Zn2CaLi4 (R-3m) was studied in DFT-r2SCAN, where its volume per atom equals 19.5 Å3/atom. Within DFT-r2SCAN, Pd3PrSb2 (C2/m) is found to have a photon-energy span of the hyperbolic band of 0.00 eV, a C*_ab of 5, a CIE L* of 73, a CIE a* of 0.00, a b* of 5 and a lowest plasma energy E_p over electric-field directions of 2.10 eV. Within DFT-HSE06, Mn2NaCl6 (C2/m) is found to have a theoretical min. direct gap of 0.69 eV. Ag2Cl3 (R-3c) was studied in r2SCAN+rVV10, where its volume per atom equals 22.4 Å3/atom. InBiTeO6 (P-31c) was studied in Meep, on r2SCAN with the gap of HSE06, where its flat-lens zone efficiency η under 633 nm illumination equals 36 %. Within DFT-r2SCAN, MnGa2 (P-1) is found to have an incompressibility of 73 GPa. Within DFT-HSE06, defect chalcopyrite Al2CdTe4 (I-4) (carriers: electrons) is found to have a HSE06 conduction-band effective mass in the light-mass direction of 0.18 m₀, a HSE06 electron effective mass along the heaviest direction of 0.49 m₀, an assured electron density-of-states effective mass (HSE06) of 0.24 m₀, an electron Fermi-surface complexity factor calculated with the HSE06 hybrid functional of 1.1, an assured electron complexity factor (HSE06) of 1.1 and a HSE06 minimum direct CB1–CB2 splitting near the CBM of 0.35 eV. Within G₀W₀@r2SCAN, Y5As4Te (Immm) is found to have a τ_e at 2 eV (G₀W₀) of 7.1 fs, an electron λ_inel (2 eV, G₀W₀) of 3.8 nm, an electron λ_inel (5 eV, G₀W₀) of 1.1 nm, an inelastic lifetime τ of 2 eV holes in the G0W0 approximation of 16.4 fs and a G0W0 hole inelastic mean free path at 2 eV of 5.8 nm. Ga2La (P6/mmm) (spin-orbit: if heavy) was studied in DFT-r2SCAN, where its r2SCAN resistivity of a square wire of width 8 nm at room temperature, including any spin-orbit correction equals 61.5 uOhm cm. AuHf2 (I4/mmm) was studied in DFT-r2SCAN, where its total magnetic moment per atom equals 0.00 μB per atom. La5Si3N9 (Cmce) was studied in DFT-r2SCAN, where its formation energy per atom equals -1.59 eV/atom. AlMn6Si (C2/m) was studied in DFT-r2SCAN, where its shear modulus of elasticity equals 66 GPa and its modulus of elasticity equals 160 GPa. Within r2SCAN+rVV10, SnPbTe2 (R-3m) (remark: without LO-TO splitting) is found to have a highest phonon wavenumber at q = 0 (without LO–TO splitting) of 111 cm^-1. In the lab, Pb0.5Sn0.5Te (alloy, cubic rocksalt, Fm-3m) shows a highest zone-centre phonon of 29.04 cm⁻¹ (5 K, inelastic neutron scattering). Within r2SCAN+rVV10, Sc7Ge2Te2 (Imm2) is found to have a largest local moment of 0.40 μB, a net magnetization of 0.00 T, a modulus of the electron spin polarization P(E_F) of 0.00 % and a magnetic energy difference ΔE = E_other − E_FM (lowest-energy other order) of -8 meV per magnetic atom. Within r2SCAN+U, GeV3O9 (Cc) is found to have a frequency of the lowest-lying optical mode of 59 cm^-1. Within DD-r2SCANH with spin-orbit coupling, RbReO4 (I41/a) is found to have a difference between the lowest direct and fundamental band gaps (E_dir − E_g) in DD-r2SCANH of 0.00 eV. Within r2SCAN+U, Fe4NiZnO8 (F-43m) is found to have a volume per atom of 10.8 Å3/atom. Within DFT-r2SCAN, Cu3Ni2Ba (Cmcm) is found to have a total magnetic moment per atom of 0.00 μB per atom. Within r2SCAN+rVV10, Bi3SbSe6 (R3m) is found to have a total magnetic moment per atom of 0.00 μB per atom. Within DFT-r2SCAN, cubic antiperovskite InMn3N is found to have a total magnetic moment per atom of 0.70 μB per atom. When it is measured, the saturation moment per atom is 0.618 μB (perovskite, ferromagnetic, per Mn atom). Ru4TaSc3 (Im-3m) (spin-orbit: if heavy) was studied in the bands' velocities (r2SCAN, with PBEsol's spin-orbit correction), where its Drude plasma energy at the r2SCAN level, with any correction for the spin-orbit interaction equals 6.09 eV. AlTi3C (P4/mbm) (without spin polarization) was studied in DFT-r2SCAN, where its formation energy per atom equals -0.67 eV/atom. Within DFT-HSE06, CdMg4S5 (I-4m2) is found to have a formation energy per atom of -1.41 eV/atom. Within DFT-HSE06, Mo13O33 (C2) is found to have a D_calc of 4.92 g/cc. Within DFT-r2SCAN, RbGeH (P2_1/m) is found to have a formation energy per atom of -0.22 eV/atom. Within DFT-r2SCAN, Ta3SiC (Cmcm) is found to have a volume per atom of 14.2 Å3/atom. Within PBEsol, with HSE06's band energies, NaPrO2 (I41/amd) is found to have a weighted electron mobility μ(m*_DOS/m_e)^(3/2) of 23 cm²/(V s) and a mobility of electrons along the unique axis c of a uniaxial crystal of 81 cm²/(V s). ErCs3F6 (C2/m) was studied in r2SCAN+rVV10, where its D_calc equals 4.94 g/cc and its decomposition energy (negative if stable) equals -7 meV atom⁻¹. OsCa2NaO6(001) surface (P2_1) was studied in DFT-r2SCAN, where its work function Φ equals 3.26 eV. The (10-11) surface of AlB2-type TaB2 (P6/mmm) was studied in DFT-PBEsol, where its work function Φ equals 4.55 eV. Experiment gives TaB2 (P6/mmm) a work function of 4.09 eV (298 K). UCa3O6 (R-3) was studied in DFT-r2SCAN, where its lattice thermal conductivity along the most conductive direction at room temperature (BTE, r2SCAN) equals 6.29 W/(m·K). Y2SbTe (P4/mmm) was studied in DFT-r2SCAN, where its incompressibility equals 66 GPa.